First-principles data

Formula & Space group & Case & experiment & Functional & Remark & Result \\
\hline
As$_2$S$_2$Se & R$\bar{3}$m & - & As2S2Se (amorphous): optical gap 2.1 eV & HLE17 & - & computed VBM–CBM gap 1.07 eV \\
BaCaTe$_2$ & P4/mmm & - & - & GGA-PBEsol & - & bulk modulus B 35 GPa \\
CuAg3Zn2Si2S8 & P1 & +1% uniaxial strain along [010] & - & MACE-MPA-0+D3(BJ) (machine-learned potential) & - & strain energy per atom 0.323 meV per atom; uniaxial stress σ (positive in tension) 0.524 GPa \\
Nb3Mo13 & Amm2 & -2.4% biaxial strain in the (001) plane & - & CHGNet 0.3.0 (machine-learned potential) & - & cell volume per atom 16.1 Å^3/atom \\
KAgMnCl$_6$ & P312 & - & - & MACE-MPA-0 (machine-learned potential) & - & cell volume per atom 30.0 Å^3/atom \\
Ta$_5$Os & P4/mmm & - & - & GGA-PBEsol & without LO-TO splitting & ω$_{max}$(Γ) 192 1/cm \\
CaMn$_2$As$_2$ & P4/nmm & - & - & r2SCAN meta-GGA & not the ground state & E$_{form}$ -0.61 eV per atom \\
chalcopyrite MgSnSb$_2$ & - & - & - & PET-OMAD-S (machine-learned potential) & - & E$_{form}$ -0.10 eV per atom \\
FePt$_6$Pd & I4/mmm & - & - & r2SCAN meta-GGA & - & density of states within about 0.4 eV of the Fermi energy 1.133 states/eV per atom; highest spin moment of any atom 3.519 μ_B \\
GaAlPAs & P3m1 & biaxially strained by +3% in the (0001) plane & - & HSE06 hybrid DFT & - & conduction-band effective mass 0.13 m₀ \\
Cs2AuBi & Cmcm & - & - & HSE06 hybrid DFT & - & computed lowest direct band-gap energy E$_{dir}$ 1.296 eV \\
ordered SnS0.25Se0.25Te0.5 & #123 & - & - & GGA-PBEsol & - & E$_{form}$ -0.31 eV per atom \\
Sr$_2$Au$_2$Bi & Cmmm & - & - & MACE-MPA-0 (machine-learned potential) & - & cell volume per atom 29.3 Å^3/atom \\
WNi7 & Fm-3m & +2.4% uniaxial strain along [111] & - & r2SCAN meta-GGA & - & density of states within about 0.2 eV of the Fermi energy 0.769 states/eV per atom; spin polarisation in the vicinity of the Fermi level -39.13 % \\
Mg2GaVO6 & R3 & - & - & HSE06 hybrid DFT & - & computed VBM–CBM gap 3.41 eV \\
Rh$_2$Pt$_2$Ni$_3$Al$_7$ & P4/mmm & - & - & GGA-PBEsol & - & bulk modulus B 193 GPa \\
Nb$_2$Ni$_2$Zn$_3$ & C2/m & +2% axial strain in the [010] direction & - & GGA-PBEsol & - & cell volume per atom 13.9 Å^3/atom \\
In$_5$AlP$_6$ & Pm & biaxially strained by +0.75% in the (010) plane & - & r2SCAN meta-GGA & - & direction-averaged hole mass m$_h$ (harmonic mean) 0.212 m₀; strain energy per atom 1.218 meV per atom; average in-plane stress (σ$_{xx}$ + σ$_{yy}$)/2 (tensile > 0) 1.060 GPa \\
VMnAl$_2$ & P4/mmm & - & - & HSE06 hybrid DFT & doubtful & E$_{form}$ -0.23 eV per atom \\
Sc$_2$Se$_2$S & R3m & - & - & r2SCAN+rVV10 & - & computed lowest direct band-gap energy E$_{dir}$ 2.302 eV \\
Rb$_3$TcO$_4$ & I$\bar{4}$2m & +1% axial strain in the [100] direction & - & HSE06 hybrid DFT & - & cell parameter along the c axis 8.341 angstrom; ρ 4.007 g/cc; average distance from each atom to its closest neighbor 2.183 angstrom; minimum first-shell distance around Rb 2.779 angstrom; distance from rubidium to the furthest atom in its first coordination sphere 2.925 angstrom; average strain perpendicular to the loading direction -0.468 % \\
Sc$_2$O$_3$ & Pbca & (100)-plane biaxial strain: +3.6%, cell clamped out of plane & unstrained Sc2O3 (bixbyite, Ia-3): band gap 6.3 eV & DD-r2SCANH & - & computed VBM–CBM gap 6.50 eV \\
Ca2CuGe2 & C2/m & - & - & PET-OMat-S (machine-learned potential) & without LO-TO splitting & ω$_{max}$(Γ) 226 1/cm \\
HfZrPt$_{12}$In$_2$ & I4/mmm & (110)-plane biaxial strain: +4.5%, cell clamped out of plane & - & mBEEF & - & computed VBM–CBM gap 0.00 eV \\
brannerite-type ZnV$_2$O$_6$ & - & +2% axial strain in the [001] direction & unstrained ZnV2O6 (C2): volume 11.07 Å³/atom (diffraction) & SevenNet-0+D3(BJ) (machine-learned potential) & - & cell volume per atom 11.6 Å^3/atom \\
C$_2$H$_4$N$_2$S$_2$ & P2$_1$/c & at p = 1 GPa & - & DFT-LDA & doubtful & direction-averaged hole mass m$_h$ (harmonic mean) 2.361 m₀ \\
Al2CrTeO8 & Cmmm & - & - & HSE06 hybrid DFT & - & computed VBM–CBM gap 2.06 eV \\
LaGe$_4$C$_4$ & P$\bar{6}$m2 & - & - & r2SCAN meta-GGA & - & cell volume per atom 19.8 Å^3/atom \\
Mg$_2$Sc$_3$AlO$_8$ & R$\bar{3}$m & - & - & rigid-ion Morse (force field) & without LO-TO splitting & ω$_{max}$(Γ) 792 1/cm \\
FrCs3H4O4 & Cm & - & - & r2SCAN meta-GGA & - & cell volume per atom 18.9 Å^3/atom \\
V$_{11}$Co & Immm & +1.2% axial strain in the [001] direction & - & HSE06 hybrid DFT & - & cell volume per atom 12.7 Å^3/atom \\
Ta$_4$CoAl$_3$ & Cm & - & - & PET-OMat-S (machine-learned potential) & - & Voigt–Reuss–Hill shear modulus 40.80 GPa; VRH-averaged elastic modulus E 112.7 GPa; Hill-averaged Poisson ratio 0.381; isotropic aggregate V$_P$ 4.389 km/s; polycrystalline shear wave velocity 1.925 km/s; Debye characteristic temperature from elastic data 255.3 K \\